DFT results

Lu2S4Zn [P-3m1, no. 164]; r2SCAN+rVV10; magnetic moment: 0.00 μB/atom
O8Ti5 [C2/m, no. 12]; DFT-r2SCAN; density: 4.43 g/cm³; energy above competing phases: 27 meV/atom; cohesive energy: 6.73 eV/atom; states at Fermi level: 0.29 per eV per atom
C2ScW [P6_3/mmc, no. 194], wavelength: 633, thickness: 10; DFT-r2SCAN; least plasma energy over polarisations: 3.45 eV; ratio of the second-greatest to the greatest of the three principal plasma energies: 1; reflectance at 633 nm: 39 %; plasmonic quality −ε1/ε2 at 633 nm: 0.00; lightness L*: 66; redness a*: 10
LiCa3Al6O12 [Cmm2]; r2SCAN, at 300 K with vibrations; volume at 300 K with vibrations by r2SCAN: 16.78 Å³ per atom
Ti2RhIr3Zn2 [Pn-3m]; DFT-r2SCAN; formation energy: -0.82 eV/atom
cubic spinel Ga2O4Zn, temperature: 300; Boltzmann equation in the hybrid HSE06; mean lattice thermal conductivity at 300 K by the Boltzmann equation in HSE06: 23.33 W/(m K); lattice thermal conductivity in its worst direction at 300 K by the Boltzmann equation in HSE06: 23.33 W/(m K); ratio of the best direction's lattice thermal conductivity to the worst's at 300 K by the Boltzmann equation in HSE06: 1.00; mean width of the phonons, as a share of their frequency, at 300 K by the Boltzmann equation in HSE06: 1.59 %; share of the lattice thermal conductivity that is tunnelling between modes at 300 K by the Boltzmann equation in HSE06: 3.15 % [experiment: thermal conductivity = 19.46 W/(m K) (polycrystal, 295 K)]
C2N2Ta3Ti [R-3m, no. 166]; DFT-PBEsol; formation energy: -1.09 eV/atom
Bi2InLa [P2_1/m, no. 11], spin-orbit: if heavy; the Boltzmann equation for a metal (on r2SCAN's electron-phonon coupling, with PBEsol's spin-orbit correction); phonon-limited resistivity at 300 K in r2SCAN, with any correction for spin-orbit coupling: 49.09 μΩ cm; phonon-limited resistivity at 300 K along the best direction in r2SCAN, with any correction for spin-orbit coupling: 33.91 μΩ cm; ratio of the highest to the lowest resistivity by direction in r2SCAN, with any correction for spin-orbit coupling: 10.85; mean free path of electrons at 300 K in r2SCAN, with any correction for spin-orbit coupling: 7.0 nm; Drude lifetime of the electrons at 300 K in r2SCAN, with any correction for spin-orbit coupling: 9.5 fs; resistivity at 300 K of a square wire 8 nm wide in r2SCAN, with any correction for spin-orbit coupling: 62.7 μΩ cm
AsTa9 [Cmcm, no. 63]; r2SCAN+rVV10; width of the hyperbolic range of photon energy: 0.00 eV; chroma C*: 4; lightness L*: 77; redness a*: 1; yellowness b*: 4; least plasma energy over polarisations: 2.83 eV
Al2FeSi2 [C2/m, no. 12]; DFT-r2SCAN; volume: 13.9 Å³/atom
FeO4V (1-10) [P-1, no. 2]; r2SCAN+U; surface energy: 0.82 J/m2
IrSiSe [P21/c]; Meep, on r2SCAN+rVV10 with the gap of HSE06; wire grid's extinction ratio at 365 nm: 28.9 dB; wire grid's transmittance at 365 nm: 60 %
AlGeMo [P3_212, no. 153]; DFT-r2SCAN; density: 7.26 g/cm³; energy above competing phases: -12 meV/atom; cohesive energy: 4.63 eV/atom; states at Fermi level: 0.65 per eV per atom
K2CuVSe2S2 [C2]; DFT-r2SCAN; formation energy: -1.12 eV/atom
rock-salt NY [Fm-3m, no. 225]; DFT-HSE06; formation energy: -1.81 eV/atom [experiment: formation enthalpy = -299.2 kJ/mol, or -1.551 eV/atom (cubic, 298 K)]
γ'-MoC [P63/mmc]; r2SCAN+rVV10; formation energy: 0.04 eV/atom [experiment: MoC (phase not stated): formation enthalpy = -28.5 kJ/mol, or -0.148 eV/atom (298.15 K)]